{"formula": "Bi4Ge3O12", "sg": "I-43d, no. 220", "lab value": "volume = 15.22 Å³/atom (diffraction)", "xc": "r2SCAN+D3", "atomic volume [Å^3/atom]": 15.2}
{"formula": "RuO2", "sg": "Pa-3", "lab value": "RuO2 (P42/mnm): formation enthalpy = -72.8 kcal/mol (298 K)", "xc": "r2SCANh", "formation energy from the elements [eV per atom]": -1.11}
{"formula": "LiBa4Ga5Se12", "sg": "P-42_1c, no. 114", "lab value": "volume = 27.35 Å³/atom (93 K, diffraction)", "xc": "DFT-PBEsol", "atomic volume [Å^3/atom]": 27.1}
{"formula": "KEuGeS4", "sg": "P2_1, no. 4", "xc": "AM05", "length of lattice vector a [angstrom]": 6.637, "b lattice parameter [angstrom]": 6.612, "cell parameter along the c axis [angstrom]": 8.801, "crystallographic angle β [°]": 107.20}
{"formula": "(NH4)6Sb4(SO4)3F12", "sg": "P3", "xc": "PBE+D3", "remark": "of the electrons alone, at long wavelengths", "RI": 1.62, "n_max − n_min": 0.0199}
{"formula": "Ba2B6O9(OH)4", "sg": "P2_1, no. 4", "lab value": "volume = 9.86 Å³/atom (296 K, diffraction)", "xc": "revTPSS", "atomic volume [Å^3/atom]": 10.0}
{"formula": "cubic Dy2O3", "lab value": "a = 10.65 Å (D5_3 (bixbyite type), diffraction)", "xc": "DFT (LDA)", "length of lattice vector a [angstrom]": 10.449}
{"formula": "sulvanite Cu3VS4", "sg": "P-43m", "xc": "revPBE+D3", "remark": "the highest of several", "wavenumber of the LO mode at the zone centre [cm⁻¹]": 446}
{"formula": "α-Co2Si", "lab value": "formation enthalpy = -27.6 kcal/mol, or -0.399 eV/atom (298 K, listed as formation energy)", "xc": "OFR2", "formation energy from the elements [eV per atom]": -0.42}
{"formula": "half-Heusler TiCoSn", "xc": "r2SCAN+rVV10", "formation energy from the elements [eV per atom]": -0.30}
{"formula": "L12 ScPt3", "lab value": "formation enthalpy = -380 kJ/mol", "xc": "DFT-PBEsol", "formation energy from the elements [eV per atom]": -1.07}
{"formula": "LiSrBO3", "sg": "P2_1/c, no. 14", "lab value": "LiSrBO3 (P21/c): optical gap = 5.81 eV (powder, sol-gel phosphor host, Gd-doped samples studied, diffuse reflectance)", "xc": "HSE06+D3", "computed band gap [eV]": 6.47}